Calculated properties

When C14H9I [Pnma] (at 1.5 GPa) is calculated with DD-RSH-CAM, the theoretical VBM–CBM gap is 3.98 eV.
When Co2Ag2In3Sb3 [P3m1] (at 8 GPa) is calculated with r²SCAN, the V/N is 19.6 Å³ per atom.
We ran HSE on Ga2CuTe4 [C2] and found that its theoretical VBM–CBM gap is 0.00 eV.
When Ir6ZrHfB [F-43m] (-1.5% biaxial strain in the (001) plane) is calculated with r²SCAN, the V/N is 14.3 Å³ per atom.
When CO2 [I-42d] is calculated with Hartree-Fock, the V/N is 7.4 Å³ per atom. As measured, CO2 (Pa-3) has a volume of 14.82 Å³/atom (150 K, diffraction).
When In2BSbAs2 [Imm2] (+0.5% uniaxial strain along [100]) is calculated with r²SCAN, the N(E) within ~0.2 eV of EF is 0.106 states/eV per atom, the ΔE vs. the undeformed cell is 0.112 meV atom⁻¹ and the uniaxial stress σ (positive in tension) is 0.390 GPa.
We ran MACE-MPA-0 (machine-learned potential) on CuZrSiP [P4/nmm] and found that its V/N is 15.3 Å³ per atom.
When Sn8Rh4LaCa3 [Cm] is calculated with HSE, the N(E) within ~0.4 eV of EF is 0.307 states/eV per atom.
When C6Cl6 [P21/c] is calculated with r2SCAN+D3(BJ) (remark: doubtful), the directional harmonic mean hole mass ⟨1/mh*⟩⁻¹ is 1.869 m_0.
We ran SevenNet-0 (machine-learned potential) on Ti3GeO [Pm-3m] and found that its lowest zone-center optical phonon frequency (negative if imaginary) is 130.1 cm^-1.
We ran r²SCAN on NiSrTeO6 [P312] and found that its B0 is 112 GPa.
We ran HSE on Zn2SbTi3O8 [R-3m] and found that its N(E) within ~0.4 eV of EF is 0.269 states/eV per atom.
We ran WC on CoPd2K2S4 [Fmmm] (no spin) (remark: doubtful: it includes the strain energy of another functional's geometry) and found that its total energy with respect to the ferromagnetically initialised solution is 243.8 meV per Co atom.
We ran PET-OMat-S (machine-learned potential) on CoRu7Ta2 [P3m1] and found that its V/N is 14.4 Å³ per atom.
When K2SrPbSi2O7 [P3] is calculated with GGA-PBEsol, the formation energy per atom is -2.33 eV/atom.
When Pd6Cd2B [Fm-3m] is calculated with PET-MAD-S 1.6 (machine-learned potential) (remark: without LO-TO splitting), the highest Γ-point phonon frequency is 568 cm^-1.
We ran PET-OMat-S (machine-learned potential) on Be4Mg3S3Te4 [R3m] and found that its Voigt–Reuss–Hill shear modulus is 16.64 GPa, its modulus of elasticity (Hill average) is 44.98 GPa, its elastic modulus C11 is 73.68 GPa, its elastic modulus C12 is 39.40 GPa, its elastic modulus C13 is 28.45 GPa and its elastic modulus C33 is 120.2 GPa.
We ran DFT-LDA on MnIr2Sn [Fm-3m] and found that its magnetic moment is 1.20 Bohr magnetons per atom.
We ran r2SCAN+D3(BJ) on C26H8Br2F14N2O4 [P-1] (at 0.5 GPa) (remark: doubtful) and found that its directional harmonic mean hole mass ⟨1/mh*⟩⁻¹ is 4.766 m_0.
When Ni3MnSc2 [Cmmm] (+0.8% uniaxial strain along [001]) is calculated with MACE-MPA-0 (machine-learned potential), the V/N is 14.5 Å³ per atom.
We ran r²SCAN on Al5Ni3IrRu [Cm] and found that its N(E) within ~0.2 eV of EF is 0.482 states/eV per atom.
When NbSnVS6 [Cm] is calculated with rev-vdW-DF2, the N(E) within ~0.2 eV of EF is 0.451 states/eV per atom, the spin polarization near the Fermi level is 14.25 % and the maximum local spin moment is 0.752 μB.
We ran r²SCAN on ScLiNaSbS4 [P2/m] and found that its formation energy per atom is -1.39 eV/atom.
When kesterite ZnCu2GeTe4 (+1.5% uniaxial strain along [001], other dimensions held) is calculated with HSE12, the theoretical Eg (direct) is 0.949 eV.
We ran AM05 on GaMnRh2 [Fm-3m] and found that its V/N is 13.2 Å³ per atom.
We ran PET-OMAD-S (machine-learned potential) on Ga7N3P3As [Imm2] and found that its lowest zone-center optical phonon frequency (negative if imaginary) is 54.57 cm^-1.
We ran GGA-PBEsol on ZnPb2MgS4 [I-4] (at 3 GPa) and found that its CBM effective mass is 0.41 m_0.
We ran rVV10 on TaMo2Te6 [C2/m] and found that its V/N is 27.3 Å³ per atom.
We ran HSE on AgPt4Ba [F-43m] and found that its formation energy per atom is -0.46 eV/atom.
When V2CaO6 [C2/m] (-1.2% biaxial strain in the (001) plane) is calculated with HSE, the theoretical Eg (direct) is 4.628 eV, the ΔE vs. the undeformed cell is 1.378 meV atom⁻¹ and the mean in-plane stress σ∥ (positive = tensile) is -1.036 GPa.
We ran r²SCAN on BiAlO3 [C2/m] (-2% biaxial strain in the (001) plane) and found that its maximum first-shell Al–neighbour separation r_max is 1.938 Å and its strain along the (001) plane normal is 2.270 %.
We ran GGA-PBEsol on InGa2BSb4 [R3m] (at 1 GPa) and found that its N(E) within ~0.2 eV of EF is 0.086 states/eV per atom.